Simulation summary

r²SCAN+rVV10 run on Ce₁₅B₈N₂₅ in R3̄c finished: cohesive energy = 6.57 eV per atom
AM05 run on B₆P in R3̄m finished: formation energy = -0.29 eV/atom; vs observed: formation enthalpy = -129.7 kJ/mol, or -0.19204 eV/atom (298 K, from white phosphorus; uncertainty up to 25 kcal/mol; assumed Debye temperature used, vapour equilibrium)
LC-ωPBE run on SrMg₃SiN₄ in I4₁/a, geometry optimized with r2SCAN finished: computed band gap = 9.06 eV; vs observed: band gap = 3.9 eV
HSE06+D3 run on CoTa₂O₆ in P4₂/mnm (remark: D3 may have made this false) finished: lattice constant a = 4.719 Å, lattice constant c = 9.101 Å; vs observed: a = 4.736, c = 9.173 Å (powder X-ray diffraction at room temperature)
PBE0 run on NdTe₂ in P4/nmm finished: formation energy = -1.48 eV/atom
HSE06 run on zircon-type TbVO₄ finished: volume = 13.4 Å³/atom; vs observed: volume = 13.44 Å³/atom (diffraction)
vdW-DF2 run on α-Ti₃SiC₂ finished: bulk modulus = 159 GPa; vs observed: bulk modulus = 190 GPa
RPBE run on tetragonal AgGaS₂ finished: longitudinal speed of sound = 4.26 km/s, transverse speed of sound = 2.18 km/s, Debye temperature = 253 K; vs observed: Debye temperature = 255 K (T → 0 K)
HSE06, corrected for spin-orbit coupling run on chalcopyrite ZnSnAs₂ in I4̄2d finished: computed band gap = 0.56 eV; vs observed: band gap = 0.73 eV
vdW-DF-cx run on TlHgCl3 in Pnma finished: lattice constant a = 8.967 Å, lattice constant b = 4.291 Å, lattice constant c = 14.047 Å; vs observed: a = 9.16, b = 4.355, c = 14.04 Å (powder X-ray diffraction, on the paper's own axes)
vdW-DF3-opt2 run on TaNi₃ in P2₁/m finished: volume = 12.1 Å³/atom; vs observed: TaNi3 (Pmmn): volume = 12.22 Å³/atom (diffraction)
PBEsol run on CaTiSiO5 in C2/c finished: isotropic shear modulus = 71.1 GPa, isotropic Young's modulus = 180 GPa, isotropic Poisson's ratio = 0.267, elastic constant C11 = 194 GPa, elastic constant C12 = 77.7 GPa, elastic constant C13 = 61.6 GPa
revPBE+D3 run on Cu₂ZnSiS₄ in Pmn2₁ finished: lattice constant a = 7.219 Å, lattice constant b = 6.329 Å, lattice constant c = 6.076 Å; vs observed: a = 7.437, b = 6.4, c = 6.139 Å (single crystal, 296 K, single-crystal X-ray diffraction, on the paper's own axes)
r²SCAN+D4 run on hcp Ho finished: volume = 31.4 Å³/atom; vs observed: volume = 31.12 Å³/atom (diffraction)
PBE run on CoB in Pnma finished: formation energy = -0.40 eV/atom
r2SCAN run on CaWO4 in I41/a, on the r2SCAN+D4 structure (remark: of the electrons alone, at long wavelengths) finished: refractive index = 1.90, birefringence = 0.0109; vs observed: refractive index = 1.918 (scheelite, at 589 nm), size of the birefringence = 0.016 (scheelite, at 589 nm, natural)
LDA run on stibnite Sb₂S₃ finished: highest phonon at Γ with LO-TO splitting = 323 cm⁻¹
PBE+D3 run on CaPtO₃ in Cmcm finished: computed least direct gap = 1.35 eV
r2SCAN run on Heusler Co₂TiGa finished: volume = 12.3 Å³/atom; vs observed: volume = 12.47 Å³/atom (diffraction)
BLYP run on Heusler Ru₂MnGa in Fm3̄m finished: lattice constant a = 6.080 Å; vs observed: a = 5.992 Å (L21, 298 K)
r²SCAN+D4 run on m-Li₂ZrO₃ finished: formation energy = -3.00 eV/atom; vs observed: formation enthalpy = -1762 kJ/mol, or -3.044 eV/atom (298 K, Kubaschewski's thermochemical tables)
PBEsol run on Li₄GeS₄ in Pnma finished: lattice constant a = 14.029 Å, lattice constant b = 7.704 Å, lattice constant c = 6.078 Å; vs observed: a = 14.034, b = 7.755, c = 6.15 Å (diffraction, on the paper's own axes)
revPBE+D3 run on Cs₂Sb in Pnma finished: computed band gap = 0.42 eV
BEEF-vdW run on pyrite FeS₂ finished: longitudinal speed of sound = 7.94 km/s, transverse speed of sound = 5.09 km/s, Debye temperature = 697 K; vs observed: longitudinal speed of sound = 8.1 km/s (pyrite), transverse speed of sound = 5.006 km/s (295 K, Voigt-Reuss-Hill average of measured elastic constants), Debye temperature = 645 K (from Debye-type fit to thermal expansion)
HSEsol run on Heusler Co2FeGe in Fm-3m finished: spin moment of Co = 1.57 μB, spin moment of Fe = 3.28 μB; vs observed: ordered moment = 2.56 μB (for Fe, 5 K, powder neutron diffraction)
PBE0 run on ZnAs in Pbca, geometry optimized with r2SCAN finished: computed band gap = 1.46 eV; vs observed: band gap = 0.9 eV (diffuse reflectance)
r²SCAN with independent particles and HSE06's gap, at long wavelengths run on zinc-blende CuBr, geometry optimized with r2SCAN finished: refractive index = 2.11, birefringence = 0.000; vs observed: refractive index = 2.116 (cubic, at 589 nm)
rev-vdW-DF2 run on Si₂ON₂ in Cmc2₁ finished: volume = 12.0 Å³/atom; vs observed: volume = 11.81 Å³/atom (diffraction)
r²SCAN+D3 run on Cs₂ZnSn₃Se₈ in P2₁2₁2₁ finished: volume = 32.7 Å³/atom; vs observed: volume = 32.44 Å³/atom (293 K, diffraction)
HSEsol run on Ca₄LaO(BO₃)₃ in Cm finished: computed least direct gap = 5.99 eV
B3LYP run on Sc₅Ga₃ in P6₃/mcm finished: formation energy = -0.58 eV/atom; vs observed: formation enthalpy = -475.2 kJ/mol (powder, 298 K, direct synthesis calorimetry)
PBE0 run on MgTe₂O₅ in Pbcn finished: volume = 14.6 Å³/atom; vs observed: volume = 14.44 Å³/atom (295 K, diffraction)